Simulation summary

Compound	Symmetry	Case	experimental value	Theory	Remark	Magnetic moment [μB/atom]
Co4Pd	R-3m	(11-20) face, slab thickness = 5.1 Å	-	HSE06	doubtful: the cells may be in different spin or electronic states, so their differences needn't come from the stated change	1.69
FeRh5Ga4	P4/mmm	-	-	BEEF-vdW	-	0.40
CoAg2Cu2	I4/mmm	(101) face, slab thickness = 8.1 Å	-	PBEsol	-	0.32
Zr2VC	P63/mmc	(11-20) surface, 6.4 Å film	-	r2SCAN	doubtful	0.26
Pt2PdNi6	P42/mnm	(100) face, slab thickness = 15.3 Å	-	optPBE-vdW	-	0.57
Co3Ni	R-3m	(11-20) face, slab thickness = 4.9 Å	-	r2SCAN	-	1.61
MnCu4S5	I-4	(100) face, slab thickness = 12.1 Å	-	r2SCAN	-	0.13
ThCr2Si2-type NdCo2P2	-	-	-	BEEF-vdW	-	0.94
FePtPd6Ni8	Cmmm	-	-	SOGGA	-	0.69
Mn6Fe4CoGe	Amm2	-	-	r2SCAN	-	1.76
FePt2	I4/mmm	(110) face, slab thickness = 9.6 Å	-	r2SCAN	-	1.36
Na2UI6	R-3	freestanding sheet, 2-layer stack	-	rVV10	-	0.22
CrPt3	P63/mmc	-	Cr0.25Pt0.75 (Pm-3m): saturation moment per atom 0.63 μB (spontaneous magnetization)	PBEsol	-	0.62
Cs2LiCrBr6	P-3m1	-	-	r2SCAN-L	-	0.30
copper(II) orthovanadate	-	(001) surface slab, ~12 Å thick, outermost O replaced by S	-	optPBE-vdW	-	0.08
Co3PtNi3	P63/m	-	-	r2SCAN+rVV10	-	1.19
GdPd2Si	Pnma	(100) face, slab thickness = 11.0 Å	-	PBEsol	-	1.79
Ti2PdCu2Zn2	R-3m	-	-	HISS	-	0.19
Cs2InCrI6	Fm-3m	(110) face, slab thickness = 12.5 Å	-	HSE06	not the ground state	0.30
GdCo2B2	-	(101) surface slab, approximately 10 Å thick	-	PBEsol	-	1.42
Rb2RhF6	P-3m1	(11-20) surface, 11.8 Å film	-	r2SCAN	-	0.11
Ti6CuTe2	-	(10-10) film, about 12 Å thick (on the ordered crystal's own axes), with Hf for the outermost Ti	-	LDA	-	0.00
AmOCl	P4/nmm	(100) surface, 7.9 Å film	-	HSE06	-	2.00
PuSb	Fm-3m	-	net moment 0.335 μB/atom (by magnetisation measurements)	PBEsol	-	2.51
FeCo4Al3	P4/mmm	(110) face, slab thickness = 8.0 Å	-	PBEsol	-	0.60
SmCoSb2	P4/nmm	-	-	r2SCAN	-	1.73
Ca2CuFeO3Se	P4/nmm	(100) face, slab thickness = 9.5 Å	-	PBEsol	-	0.52
monoclinic ferric arsenate	-	-	-	r2SCAN+rVV10	not the ground state	0.83
Mn3Pd7	C2/m	(100) face, slab thickness = 20.3 Å	-	LDA	not the ground state	1.35
chromium gallium carbide	R-3m	(11-20) face, slab thickness = 4.3 Å	-	HSE06	-	1.25
Mg2Sc3Ni2	-	(110) film, about 11 Å thick (on the ordered crystal's own axes), with In for the outermost Mg	-	HSE06	-	0.00
NiPt	-	(001) film, about 8 Å thick, with Co for the outermost Ni	-	PBEsol	-	0.89